Computed values

formula	space group	system	functional	remark	result	experiment
monoclinic copper bismuth vanadium oxide CuBiV$_{2}$O$_{7}$	C2	-	PBEsol	-	average nearest-neighbor distance at the 4-coordinate Cu site 2.061 Å	-
TiOHCl	Pmm2	-	LDA	-	N(E) within ~0.2 eV of E$_{F}$ 0.575 states/eV per atom; average v$_{F}$ 1.701 10⁵ m/s; spin polarization near the Fermi level -6.62 %; largest local magnetic moment (spin contribution) 0.757 μ_B	-
orthorhombic vanadium chromium carbide VCr$_{3}$C$_{4}$	Pmmm	-	PBE	-	formation energy -0.05 eV/atom	-
hexagonal Al$_{2}$BN$_{3}$	P6$_{3}$mc	-	HSE06@PBE	-	computed direct band gap 6.011 eV	-
molybdenum rhenium sulfide MoReS$_{4}$	-	atomically thin sheet, ε$_{biax}$ = -0.8% in plane	PBE	-	avg. NN distance r$_{NN}$ 2.394 Å; thickness d from the bottommost to the topmost atom 3.304 Å; shortest S nearest-neighbour distance 2.378 Å; first-shell S bond distance (max.) 2.460 Å	-
rhombohedral ZnIn$_{2}$P$_{2}$I$_{2}$	R3m	-	LDA	-	formation energy -0.22 eV/atom	-
cubic potassium gold gallium chloride K$_{2}$AuGaCl$_{6}$	Fm-3m	-	PBE+D4	-	computed energy band gap 0.00 eV	-
rhombohedral calcium chloride CaCl$_{2}$	R-3m	-	r2SCAN	doubtful	hole effective mass (harmonic mean over directions) 1.178 m_0	-
orthorhombic ordered Cd$_{0.5}$Mg$_{0.25}$Zn$_{0.25}$Se	P222$_{1}$	-	PBEsol	-	density ρ 5.010 g/cm3; avg. NN distance r$_{NN}$ 2.526 Å; lattice parameter a 5.949 Å; lattice parameter b 11.86 Å; unit cell dimension c 5.923 Å; average nearest-neighbor distance at the 4-coordinate Se site 2.572 Å	-
rhombohedral Al$_{4}$C$_{3}$	-	-3% biaxial strain parallel to (0001)	CHGNet 0.3.0 (machine-learned potential)	-	energy difference ΔE with respect to the unstrained lattice 20.65 meV atom⁻¹; mean in-plane stress (negative in compression) -10.15 GPa	-
cubic bismuth titanium oxide BiTiO$_{3}$	Pm-3m	under 6 GPa pressure	PBEsol	-	V/N 11.7 Å^3/atom	-
Tl2In2IClBr2	P4mm	-2.4% uniaxial strain along [110]	PBE	-	energy difference ΔE with respect to the unstrained lattice 1.431 meV atom⁻¹; longitudinal stress in uniaxial tension (+) or compression (−) -0.540 GPa	-
beta-Ag$_{3}$VO$_{4}$	-	-	r2SCAN+SOC	-	conduction-band effective mass 0.67 m_0	-
hexagonal ordered Ta$_{0.5}$Nb$_{0.5}$C	P-6	-	PET-OMAD-S (machine-learned potential)	without LO-TO splitting	ω$_{max}$(Γ) 748 1/cm	-
rhombohedral calcium indium cobalt oxide Ca$_{3}$InCoO$_{6}$	R-3c	-	PBE+U	-	V/N 12.2 Å^3/atom	-
pyrochlore Y$_{2}$Mn$_{2}$O$_{7}$	-	-	PBEsol	doubtful	conduction-band effective mass 1.11 m_0	-
β-Si$_{3}$N$_{4}$	-	+2.4% uniaxial deformation along [1-100]	r2SCAN	-	hole effective mass (harmonic mean over directions) 1.052 m_0; energy difference ΔE with respect to the unstrained lattice 6.419 meV atom⁻¹; longitudinal stress in uniaxial tension (+) or compression (−) 8.440 GPa	-
monoclinic ScLaSi$_{2}$O$_{7}$	C2	-	PBEsol	doubtful	hole effective mass (harmonic mean over directions) 1.984 m_0	-
NdFeSi	P4/nmm	-4.5% biaxial strain in the (001) plane	PBE	doubtful	(001) out-of-plane strain 6.052 %	-
zinc-blende CdS	F-43m	+0.75% biaxial strain in the (111) plane	PBEsol	without LO-TO splitting	ω$_{max}$(Γ) 231 1/cm	CdS (F-43m): highest zone-centre phonon 246 cm⁻¹ (film, 4.1 nm, 100 K, in situ resonant Raman)
monoclinic ordered GaAs$_{0.8}$Sb$_{0.2}$	Cm	+1.5% uniaxial deformation along [010]	PBEsol	-	computed energy band gap 0.16 eV	-
hexagonal NbSiC$_{2}$	P6$_{3}$mc	under 6 GPa pressure	PET-OMAD-S (machine-learned potential)	-	V/N 11.8 Å^3/atom	-
hexagonal beryllium lanthanum phosphide Be$_{3}$La$_{2}$P$_{4}$	P-6m2	-0.75% biaxial strain parallel to (0001)	AM05	-	V/N 21.5 Å^3/atom	-
zinc-blende GaAs	F-43m	-	GFN1-xTB (tight binding)	-	modulus of rigidity (Hill average) 29.64 GPa; Hill-averaged Young's modulus 75.58 GPa; C$_{11}$ 83.77 GPa; C$_{12}$ 42.11 GPa; C$_{44}$ 37.54 GPa; Hill-averaged Poisson ratio 0.275	shear modulus 46.6 GPa, Young's modulus 117 GPa, C11 118.8 GPa (single crystal, 293 K, ultrasonic), C12 54.8 GPa, C44 59.6 GPa (zincblende), Poisson's ratio 0.24
hexagonal indium nitride InN	P-6m2	-	r2SCAN	-	formation energy 0.48 eV/atom	InN (wurtzite, P63mc): formation enthalpy -21 kJ/mol (298 K)
orthorhombic ordered Si$_{0.5}$Ge$_{0.5}$	Pmma	+2.4% biaxial strain parallel to (100)	PBEsol	-	first-shell Ge bond distance (max.) 2.461 Å; (100) out-of-plane strain -1.035 %	-
monoclinic Rb$_{3}$Ge$_{3}$Br$_{2}$ClI$_{6}$	Cm	+1.5% biaxial strain parallel to (001)	PBEsol	-	hole effective mass (harmonic mean over directions) 0.067 m_0; energy difference ΔE with respect to the unstrained lattice 1.054 meV atom⁻¹; mean in-plane stress (negative in compression) 0.316 GPa	-
orthorhombic In$_{2}$B$_{3}$P$_{5}$	Imm2	-	r2SCAN	-	computed energy band gap 0.31 eV	-
Hg3 S1 Se1 Te1	P3m1, No. 156	-	r2SCAN	without LO-TO splitting	ω$_{max}$(Γ) 238 1/cm	-
zinc-blende BP	F-43m	-3% biaxial strain in the (001) plane	PBEsol	-	minimum optical phonon frequency ω$_{min}$ at the Γ point (imaginary modes negative) 846.3 1/cm	-
tetragonal LaPbAlTiO$_{6}$	P4/nmm	-	HSE06	doubtful: it includes the strain energy of another functional's geometry	configurational energy (F-43m ordering taken as zero) 7.755 meV atom⁻¹	-
rhombohedral strontium aluminum niobium oxide SrAl$_{2}$NbO$_{6}$	R32	-	PBEsol	-	V/N 10.2 Å^3/atom	-